Calculated properties

compound  symmetry  system  experiment  theory  remark  result
hexagonal Au1 La1 O2  P63/mmc  -  -  r²SCANh  -  computed smallest direct gap 1.638 eV
tetragonal ordered Nb0.125Ta0.875  P4/mmm  -  -  HSE06 hybrid DFT  -  formation energy -0.01 eV per atom
hexagonal Li1 Ru1  P-6m2  -  -  r2SCAN meta-GGA  -  resistivity times mean free path, ρλ (in the basal plane) 3.668 10⁻¹⁶ Ω m²; resistivity times mean free path, ρλ (along c) 784.7 10⁻¹⁶ Ω m²
MgGeN2  R3m  -  -  GGA-PBEsol  -  volume 12.0 Å³ per atom
wurtzite CdO  P63mc  ε = +2% along [1-100], all other strain components zero  unstrained CdO (rocksalt, Fm-3m): highest zone-centre phonon = 262 cm⁻¹ (infrared measurements)  MACE-MPA-0 (machine-learned potential)  without LO-TO splitting  highest zone-center phonon 405 cm⁻¹
orthorhombic Ca1 O2  Immm  under biaxial strain of -1.5% in the (100) plane  -  DFT-LDA  -  energy relative to the unstrained cell 3.123 meV/atom; mean in-plane stress, positive in tension -2.852 GPa
CoAg5  Cmmm  -  -  GGA-PBEsol  not the ground state  computed band gap 0.00 eV
cubic Ir1 Mg1 Ni1 Sc1  F-43m  -  -  GGA-PBEsol  -  elastic constant C44 79.93 GPa; Drude plasma energy (mean over directions) 3.442 eV; resistivity times mean free path, ρλ (mean over directions) 21.96 10⁻¹⁶ Ω m²; Poisson's ratio (Hill average) 0.341; longitudinal speed of sound in a polycrystal 4.785 km/s; transverse speed of sound in a polycrystal 2.350 km/s
hexagonal C2 Nb4 P1 Sn1  P-6m2  -  -  SCAN  -  density of states within about 0.2 eV of the Fermi level 0.421 states/eV per atom
orthorhombic N4 V3 W1  Cmm2  -  -  GGA-PBEsol  without LO-TO splitting  highest zone-center phonon 685 cm⁻¹
hexagonal Au5 Mn1  P-62m  under 3 GPa  -  r2SCAN meta-GGA  -  lattice constant a 4.967 Å; lattice constant c 4.744 Å; density 17.03 g/cm³; mean distance to the nearest neighbour 2.840 Å; shortest distance from Mn to its first shell of neighbours 2.868 Å; longest distance from Mn to its first shell of neighbours 2.874 Å
monoclinic P1 Se2  C2  -  -  optB88-vdW  -  volume 26.2 Å³ per atom